V2MoNbS8 in Pmmm, No. 47 was studied in SevenNet-l3i5 (machine-learned potential), where its volume equals 19 Å³/atom. A (0 0 1)-oriented surface of NiPtCo in P2/m, No. 10 (19.2 Å thick film) was studied in PBE, where its calculated band gap equals 0.0 eV. ZnBa2O3 in C2/c, No. 15 was studied in PBEsol, where its shortest distance between two atoms equals 1.970 Å. Within MACE-MPA-0 (machine-learned potential), Pt2Pd2SiGe3 in Pm, No. 6 is found to have an energy of formation of -0.5 eV/atom. Pt3Se4Te2 in P3m1, No. 156 was studied in vdW-DF-cx, where its volume equals 22 Å³/atom. Within PBE, a (1 0 0)-oriented surface of HfCo2Si2 in I4/mmm, No. 139 (5.5 Å thick film) (remark: doubtful: it includes the strain energy of another functional's geometry) is found to have a surface energy of 2.5 J/m2. Te substituting for As in GaAs in I-4m2 (under -3% of biaxial strain in the (001) plane, 1 in 16) was studied in optB86b-vdW, where its calculated widest gap near the Fermi level equals 0.291 eV and its calculated gap between filled and empty levels equals 0.000 eV. Experimentally, undoped GaAs (sphalerite, F-43m) has a band gap of 1.42 eV (298 K). A (10-10)-oriented surface of AlInCu2O4 in P-3m1, No. 164 (8.0 Å thick film) was studied in r2SCAN, where its electron affinity equals 4.2 eV. Within r2SCAN+D3(BJ), PbCsBr2Cl in P4/mmm, No. 123 is found to have a volume of 39 Å³/atom. An isolated sheet of chromium silicon tritelluride was studied in WC, where its ionization energy equals 5.0 eV. Within GFN1-xTB (tight binding), ordered AgBr0.5Cl0.5 in P4/mmm, No. 123 is found to have an elastic Debye temperature of 144.6 K. Within PBE, a neutral carbon monovacancy (site 1 of 3) in Ge3Si2C3 in P3m1, No. 156 (32-atom supercell, referenced to the pure elements) is found to have a defect formation energy of 0.2 eV. Within HSE06@PBE, a neutral lead monovacancy in a sheet of PbSn3O4 (supercell size: 32 atoms) is found to have a calculated widest gap near the Fermi level of 2.088 eV and a calculated gap between filled and empty levels of 1.526 eV. Within PBEsol, a (11-20)-oriented surface of WC-type niobium(III) nitride (7.3 Å thick film) is found to have a work function of 4.1 eV. Experimentally, NbN (phase not stated) has a work function of 3.92 eV. A neutral iridium-on-hafnium antisite defect in L12 Ir3Hf (supercell size: 32 atoms) was studied in PBE, where its mean outward shift of the defect site's first shell of neighbours equals -0.063 Å and its largest shift of a host atom equals 0.063 Å. orthorhombic nickel monogermanide was studied in LDA, where its energy of formation equals -0.4 eV/atom. Within PBEsol, Ni in Fm-3m is found to have a volume of 10 Å³/atom. Experimentally, Ni (Fm-3m) has a volume of 10.94 Å³/atom (293 K, diffraction). Within PBEsol, copper(II) metavanadate in P-1, No. 2 is found to have a largest spin moment on one atom of 0.554 μB. In experiments on it, the ordered moment is 0.7 μB (triclinic, for Cu, 0 K, powder neutron diffraction with NMR extrapolation). ordered ZnTe0.5S0.5 in P-4m2, No. 115 was studied in PET-OMat-S (machine-learned potential), where its energy of mixing from ZnTe and ZnS in the F-43m structure equals 61.40 meV/atom. Within PET-OMat-S (machine-learned potential), MgCd2Zn3Se6 in P31m is found to have a bulk modulus of 49 GPa. CdZnTe2 in P3m1 was studied in r2SCAN, where its volume equals 32 Å³/atom. An isolated sheet of W2SnTiS4Se4 was studied in PET-MAD-S 1.6 (machine-learned potential), where its energy of mixing from TiWS2Se2 and SnWS2Se2 as such sheets equals 13.56 meV/atom. A (11-20)-oriented surface of CoRh in P-6m2, No. 187 (6.5 Å thick film) was studied in PBEsol, where its surface energy equals 2.7 J/m2. A (1 1 0)-oriented surface of ordered Sc0.5In0.5N in P4/mmm, No. 123 (9.1 Å thick film) was studied in WC, where its ionization energy equals 3.8 eV. Within PBEsol, CoFeTi2 in P4/mmm, No. 123 is found to have a density of states within about 0.4 eV of the Fermi level of 0.768 states/eV per atom, a spin polarisation near the Fermi level of 29.45 % and a largest spin moment on one atom of 0.754 μB. In3Se2S in Cm was studied in optB88-vdW (remark: doubtful: it includes the strain energy of another functional's geometry), where its energy of formation equals -0.6 eV/atom. Na4SiGeSO5 in Cm, No. 8 was studied in r2SCAN (remark: doubtful: it includes the strain energy of another functional's geometry), where its energy of formation equals -2.0 eV/atom. Within PBE, a (1 0 0)-oriented surface of Al2Ga3P3As2 in Imm2, No. 44 (3.9 Å thick film) is found to have a calculated band gap of 1.9 eV. Within LDA, an isolated sheet of ordered Sn0.5Ge0.5Se in Pmc21, No. 26 (number of layers: 1) (remark: doubtful) is found to have an electron affinity of 4.0 eV. The (100) surface of Ga2PAs in Pmn21 (5.9 Å film) was studied in HSE06@PBE, where its electron affinity equals 4.3 eV. Within vdW-DF-cx, the (11-20) surface of NiAl3 in R-3m (5.6 Å film) is found to have a work function of 4.1 eV. Within r2SCAN, VNbTa2O10 in Pm, No. 6 (remark: doubtful) is found to have a mean electron mass of 1.88 m_e.